| compound | space group | functional | remark | result | measured |
|---|---|---|---|---|---|
| α-V2O5 | Pmmn | GGA-PBEsol | - | length of lattice vector a 3.539 Å; unit cell dimension b 11.515 Å; unit cell dimension c 4.373 Å | a = 3.545, b = 11.498, c = 4.345 Å (diffraction, on the paper's own axes) |
| MnNa2Ge2Se6 | I4/mcm | r²SCAN+D3 | D3 may have made this false; in its own antiferromagnetic order | magnetic moment 0.0 μB/atom | - |
| Li2SO4·H2O | P21 | GGA-PBEsol | - | length of lattice vector a 5.491 Å; unit cell dimension b 4.802 Å; unit cell dimension c 8.178 Å; β 106.70 degrees | a = 5.448, b = 4.834, c = 8.141 Å (single crystal, 90 K, single-crystal X-ray diffraction, on the paper's own axes) |
| α-B6O | - | SCAN | - | rigidity modulus μ of the isotropic aggregate 219 GPa; aggregate Young's modulus 505 GPa; aggregate Poisson's ratio 0.151; single-crystal elastic constant C11 618 GPa; single-crystal elastic constant C12 132 GPa; single-crystal elastic constant C13 50.8 GPa | shear modulus = 207 GPa (polycrystal, 99% dense, pulse-echo ultrasound), Young's modulus = 459 GPa (ceramic, 298 K, with <1% B2O3, extrapolated to zero porosity) |
| cubic Laves phase Ir2Gd | - | revPBE+D3 | - | atomic volume 18 A^3/atom | volume = 17.93 Å³/atom (diffraction) |
| C16 NiZr2 | I4/mcm | r2SCAN meta-GGA | - | bulk modulus 123 GPa | bulk modulus = 119 GPa (CuAl2 (C16) type, extrapolated to 0 K) |
| B2 CsCl | - | B3LYP | - | TO phonon wavenumber at the Brillouin zone centre 69.8 cm⁻¹ | zone-centre TO phonon = 2.95 THz (infrared absorption) |
| half-Heusler BiPdGd | - | RPBE | - | length of lattice vector a 6.848 Å | a = 6.691 Å (300 K, powder X-ray diffraction) |